At the GGA-PBE level, BaRhBi3 in I4mm shows an energy of formation of -0.44 eV per atom.
According to r²SCAN, B2MoO8Ti in #51 (no spin) has a calculated band gap of 1.66 eV.
According to a learned potential, on a structure that the potential relaxed and DFT didn't, Ag12O5 in #111 has a volume by a learned potential, on a structure that it relaxed and DFT didn't of 17.20 Å³ per atom, a formation energy by a learned potential, on a structure that it relaxed and DFT didn't of -0.046 eV per atom and an energy above rivals by a learned potential, on a structure that it relaxed and DFT didn't of 27 meV per atom.
According to r²SCAN, Bi3PbPt2 in #6 has an energy of formation of -0.27 eV per atom.
At the r²SCAN level, C4MoNbTh4 in #8 shows a net moment of 0.00 μB per atom.
According to DD-r²SCANH with spin-orbit coupling, perovskite strontium cerium oxide has an excess of the least direct gap over the band gap by DD-r2SCANH of 0.00 eV.
According to optB86b-vdW, BiTeY in #129 has a net moment of 0.00 μB per atom.
According to r²SCAN, AlLiTe4Zn2 in #82 has an energy of formation of -0.70 eV per atom.
At the r²SCAN level, Mo3Sn2Ti3 in #155 shows an energy of formation of -0.24 eV per atom.
At the r²SCAN level, Cs2F6KLa in #225 shows an energy of formation of -3.52 eV per atom.
According to r²SCAN, Al2NiPt in #225 has a net moment of 0.00 μB per atom.
At the r²SCAN+D4 level, beta-bismuth(I) iodide shows a density-of-states mass of the electrons of 0.39 mₑ, an electrons' least distance to the next band, among the states near their edge of 0.33 eV, an electron mass in the lightest direction of 0.12 mₑ, an electron mass in the heaviest direction of 2.18 mₑ, an electrons' distance to the next band at their edge of 0.61 eV and a density-of-states mass of the holes of 1.56 mₑ. As measured, it has an electron mass of 0.15 m_e (2.6e+18 carriers per cm³, in the basal plane, Shubnikov-de Haas cyclotron mass).
According to r²SCAN+rVV10, Th3P4-type Nd3Te4 has a volume of 30.6 Å³ per atom. Measurements on Nd3Te4 (I-43d) find a volume of 29.95 Å³/atom (diffraction).
At the perturbation theory (r²SCAN) level, Ba2GeMg2N4 in #72 (temperature: 300, bands: hse06, carriers: electrons, doping: 19) shows an electronic permittivity, as AMSET was given it of 5.8.
At the DD-RSH-CAM with spin-orbit coupling level, FGeN in #29 shows a calculated band gap of 6.36 eV.
At the r²SCAN+rVV10 level, SrTe3 in Cmcm shows a volume of 33.3 Å³ per atom.